Calculated properties

DFT-PBEsol gives Ge2SSe3 in C2 (remark: without LO-TO splitting) a top zone-centre optical mode of 361 cm^-1.

HISS predicts that Zr2GaC in R-3m has an electronic density of states near the Fermi level (within about 0.2 eV) of 0.254 states/eV per atom and an average band velocity magnitude at EF of 6.758 10⁵ m/s.

SevenNet-0+D3(BJ) (machine-learned potential) gives BaAlGaB2O7 in R3 a volume of 15.5 Å³ per atom.

r²SCAN+D3(BJ) gives ScInS3 in P21/m (remark: without LO-TO splitting) a top zone-centre optical mode of 386 cm^-1.

HISS gives Ga2PAs in Pmn21 a theoretical energy band gap of 2.33 eV. As measured, Ga2PAs (alloy, F-43m) has a band gap of 2.0 eV (300 K).

DFT-r2SCAN gives TiIrCoAl in F-43m (at 4 GPa) a length of lattice vector a of 5.955 Å, a density of 10.25 g/cm^3, a mean nearest-neighbor separation of 2.579 Å, a smallest first-neighbour distance of titanium of 2.579 Å, a distance from titanium to the furthest atom in its first coordination sphere of 2.579 Å and a volume change of -1.835 %.

HSE12s gives RbNaI2O6 in Pm a volume of 18.7 Å³ per atom.

DFT-r2SCAN predicts that RbLiSnCl6 in P312 (P = 4 GPa) has a volume of 25.1 Å³ per atom.

PET-MAD-S 1.6 (machine-learned potential) gives MgZn4O5 in I-4m2 a lowest optical-branch frequency at the BZ center (negative for an imaginary mode) of 90.66 cm^-1, an average lattice thermal conductivity at room temperature of 35.42 W/m·K, an in-plane (⊥ c) lattice thermal conductivity at room temperature of 40.28 W/m·K and an isotopically pure lattice thermal conductivity κ_pure at room temperature, averaged over x, y and z of 38.57 W/m·K.

LDA+U predicts that CuAl2AsTe2 in I-4m2 has an elastic tensor component C13 of 51.15 GPa, an elastic tensor component C33 of 91.16 GPa, an elastic tensor component C44 of 38.31 GPa, a Poisson's ratio from the Hill-averaged bulk and shear moduli of 0.301, a longitudinal sound velocity vl (polycrystalline) of 4.585 km s⁻¹ and an isotropic aggregate VS of 2.445 km s⁻¹.

BLYP predicts that CaPtZn2 in P4/mmm has a lowest optical-branch frequency at the BZ center (negative for an imaginary mode) of -49.44 cm^-1.

DFT-r2SCAN gives LiNbOsPb in F-43m a volume of 16.5 Å³ per atom.

DFT-HSE06 predicts that Li2AcInSe3S in Cm has an electron effective mass m* of 0.51 mₑ.

DFT-PBEsol gives MgCd4ZnS6 in P3m1 a θD from elastic constants of 243.7 K.

DFT-r2SCAN gives Mg6RhIn2 in P-62m a length of lattice vector a of 8.111 Å, a lattice parameter c of 3.267 Å, a density of 4.268 g/cm^3 and a mean nearest-neighbor separation of 2.826 Å.

DFT-HSE06 gives ZnSe a theoretical energy band gap of 2.44 eV. When it is measured, the band gap is 2.7 eV (bulk).

MACE-MPA-0 (machine-learned potential) gives HfFeIrZn in F-43m a volume of 15.1 Å³ per atom.

DFT-r2SCAN predicts that TiRuTe in F-43m (using the ZrRuTe cell parameters) has a theoretical energy band gap of 0.98 eV.

DFT (LDA) predicts that CaZnSi in Imma has a theoretical energy band gap of 0.00 eV.

PET-MAD-S 1.6 (machine-learned potential) predicts that InAl3P2As2 in Amm2 has a formation energy of -0.58 eV atom⁻¹.

DFT-r2SCAN predicts that SrFe2PAs in I4mm has a K0 of 92 GPa.

DD-RSH-CAM gives Sr4SnTe5 in I4/mmm (under uniaxial strain of +1.5% in the [001] direction, other dimensions fixed) a theoretical energy band gap of 1.21 eV.

DFT-HSE06 gives YAl2S3 in P-3m1 a theoretical energy band gap of 0.00 eV.

Stillinger-Weber (force field) predicts that Cd3ZnSe2Te2 in R3m has a lowest optical-branch frequency at the BZ center (negative for an imaginary mode) of 40.91 cm^-1.